First-principles data

crystal & space group & case & functional & remark & calculated minimum direct energy gap [eV] & measured \\
\hline
HgNa$_{2}$O$_{2}$ & I4/mmm, No. 139 & +2.4% isotropic strain within the (001) plane & HSE06@PBE & - & 3.370 & - \\
ordered AlP$_{0.5}$As$_{0.5}$ & P3m1, No. 156 & pressure: 2 GPa & GLLB-SC & - & 3.186 & - \\
ordered Cd$_{0.5}$Zn$_{0.5}$O & Cm, No. 8 & space group Cm (form 1) before optimization & DFT (r2SCAN) & - & 0.470 & - \\
ordered Hf$_{0.5}$Ti$_{0.5}$S$_{2}$ & I$\bar{4}$m2, No. 119 & +1.5% isotropic strain within the (100) plane & HSEsol & - & 0.980 & - \\
SnGe3Se2Te2 & Pm & -0.5% biaxial strain in the (001) plane & HSE06@PBE & - & 0.923 & - \\
SrSnHf2O6 & P4/mmm & - & r2SCAN0 & - & 5.181 & - \\
rock salt potassium chloride & - & - & r2SCAN+rVV10 & - & 5.826 & optical gap 7.8 eV (lowest absorption peak) \\
Mg$_{5}$O$_{6}$Zn & C2/m, No. 12 & - & HSE06@PBE & - & 5.769 & - \\
zinc metatitanate (ZnTiO$_{3}$) & Imma, No. 74 & - & DFT (LDA) & - & 1.894 & ZnTiO3 (R-3): band gap 3.1 eV \\
I$_{6}$PbRb$_{2}$Sn & P4/mmm, No. 123 & - & revPBE+D3(BJ) & - & 0.663 & - \\
ordered Sn$_{0.5}$Ge$_{0.25}$Si$_{0.25}$O$_{2}$ & Cmm2, No. 35 & - & HSE06@PBE & - & 2.940 & - \\
Ag$_{2}$CMg$_{2}$S & P4mm, No. 99 & using the Na$_{2}$Mg$_{2}$CS cell parameters & HSE06@PBE & - & 1.172 & - \\
chalcopyrite magnesium silicon nitride & - & uniaxially strained by -0.8% along [001] & DFT (r2SCAN) & - & 4.272 & MgSiN2 (Pna21): smallest direct gap 6.35 eV (film, optical transmittance) \\
ClTeY & P6$_{3}$mc, No. 186 & - & GW (G0W0 from PBEsol) & - & 3.033 & - \\
ferroelectric lithium tantalate & - & -1.2% isotropic strain within the (0001) plane & DFT (PBE) & - & 3.886 & unstrained LiTaO3 (R3c): smallest direct gap 4.9 eV (298 K) \\
PX-phase lead titanate & - & +1.2% isotropic strain within the (001) plane & DFT (r2SCAN) & - & 2.679 & - \\
GaO$_{6}$Sc$_{3}$ & R3, No. 146 & - & PBE0 & - & 7.023 & - \\
beryllium sulfide (BeS) & P4$_{2}$/mnm, No. 136 & - & GLLB-SC & - & 5.937 & - \\
Al$_{2}$GaIn$_{3}$P$_{6}$ & P3m1, No. 156 & +3.38% [11$\bar{2}$0]/[0001] shear strain & DFT (PBEsol) & - & 0.779 & - \\
TlNaCl2 & R-3m & on the lattice of KNaCl2 & HSE06@PBE & - & 4.293 & - \\
ordered Na$_{0.5}$Li$_{0.5}$TaO$_{3}$ & R3, No. 146 & - & DFT (PBE) & - & 3.364 & - \\
nickel phosphorus trisulfide (NiPS$_{3}$) & C2/m, No. 12 & +1% isotropic strain within the (001) plane & PBE+D3(BJ) & - & 0.750 & NiPS3 (C2/m): optical gap 1.8 eV (roughly, the onset of absorption above weak d–d peaks, between 10 and 400 K, by spectroscopic ellipsometry, on a single crystal) \\
In3AlAs4 & P3m1 & - & HSE03 & - & 0.457 & - \\
ordered MoS$_{0.5}$Se$_{1.5}$ & P3m1, No. 156 & +3% isotropic strain within the (0001) plane & GFN1-xTB (tight binding) & doubtful: it relaxed to a cell whose proportions differ from the given one's by over 8% & 0.677 & - \\